DFT results

crystal; symmetry; theory; result; experiment
γ-Sr₃WO₆; -; r2SCANh; net magnetic moment μ 0.00 μB per atom; -
NiNb8PTe8; C2/m; r2SCAN+rVV10; E_form -0.29 eV atom⁻¹; -
PrZn₃P₃; P6₃/mmc, hexagonal; r²SCAN; V/N 20.2 Å³/atom; volume = 20.11 Å³/atom (diffraction)
La₃Se₄(332) surface; I4̄3d, cubic; r²SCAN; surface energy 0.63 J m⁻²; -